Simulation summary

Al1 As1 Ga5 P5 (Cm, monoclinic) by PBE+D3(BJ) (remark: doubtful: it includes the strain energy of another functional's geometry) -> formation energy per atom -0.24 eV per atom
Ge1 Si3 (P3m1, trigonal) by DFT (LDA) -> formation energy per atom 0.02 eV per atom
Mg2Hg3O5 (Imm2) by DFT-PBEsol -> formation energy per atom -1.21 eV per atom
YFeNi4O8 (F-43m) by DFT-PBE -> formation energy per atom -1.27 eV per atom
Co1 Ir1 Si2 (P2_1, monoclinic) by WC (remark: doubtful: it includes the strain energy of another functional's geometry) -> formation energy per atom -0.61 eV per atom
Br6 Cd1 Ge2 (P-3m1, trigonal) by rVV10 -> formation energy per atom -0.96 eV per atom
Bi2 Nb1 Ta1 (C2, monoclinic) by AM05 (remark: doubtful: it includes the strain energy of another functional's geometry) -> formation energy per atom 0.40 eV per atom
Al2 N3 Sc1 (Cm, monoclinic) by DFT-PBEsol -> formation energy per atom -1.55 eV per atom
Ge2 Sc2 Se5 (P-3m1, trigonal) by rev-vdW-DF2 -> formation energy per atom -1.03 eV per atom
Ca1 In1 (I4/mmm, tetragonal) by RPBE (remark: doubtful: it includes the strain energy of another functional's geometry) -> formation energy per atom -0.42 eV per atom
ferroelectric LiNbO3, starting from the monoclinic Cc structure by SevenNet-0 (machine-learned potential) -> formation energy per atom -2.51 eV per atom [lab value: formation enthalpy -1342 kJ/mol, or -2.782 eV/atom (rhombohedral, powder, 298 K, oxide melt solution calorimetry with thermochemical cycle)]
C2 Ge2 Si3 Sn1 (P3m1, trigonal) by rVV10 -> formation energy per atom 0.21 eV per atom
Mo4S3Se3Te2 (P3m1) by DFT-PBEsol (remark: doubtful: it includes the strain energy of another functional's geometry) -> formation energy per atom -0.65 eV per atom
Ga1 In1 S2 (R3m, rhombohedral) by PBE+D3(BJ) -> formation energy per atom -0.62 eV per atom
B1 In1 N4 Sc2 (R-3m, rhombohedral) by DFT-PBE (remark: doubtful: it includes the strain energy of another functional's geometry) -> formation energy per atom -0.38 eV per atom
S3 Se1 Sn2 (P3m1, trigonal) by PET-OMat-S+D3(BJ) (machine-learned potential) -> formation energy per atom -0.49 eV per atom